DFT results

formula	symmetry	case	functional	result	expt.
SiC₂N₄	Pn3̄m	+3.6% (111) biaxial strain	HSE	unit-cell edge length a 6.601 angstrom; ρ 1.263 g/cc; mean nearest-neighbour distance 1.272 angstrom; shortest C nearest-neighbour distance 1.200 angstrom; longest C bond length in the first coordination shell 1.206 angstrom; strain perpendicular to the (111) plane -9.333 %	-
silicon tetrabromide	C2/c	-	LDA	volume per atom 27 Å³/atom	SiBr4 (P21/c): volume = 33.91 Å³/atom (147 K, diffraction)
TiCuInCl₆	P312	+0.75% (0001) biaxial strain	GGA-PBEsol	energy difference ΔE with respect to the unstrained lattice 0.335 meV atom⁻¹; mean biaxial stress (tension positive) 0.298 GPa	-
Y3SiN	Cmcm	-1% biaxial strain in the (001) plane	GGA-PBEsol	volume per atom 20 Å³/atom	-